Calculated properties

BLYP run on α-Al2O3 (R-3c) finished: incompressibility = 223 GPa; vs experiment: bulk modulus 255 GPa
revTPSS run on alpha-Mg finished: incompressibility = 38 GPa; vs experiment: bulk modulus 35 GPa (hcp, 298 K)